DFT results

When GaAl2N3 (alloy, P63mc) is measured, the band gap is 4.87 eV (film, optical transmittance and reflectance). Calculations on GaAl₂N₃ (space group Cmc2₁) with TASK yield a calculated band gap of 4.8 eV.

Calculations on Ba4Bi2O (space group I4mm) with DFT-HSE06 yield a formation energy of -1.6 eV/atom.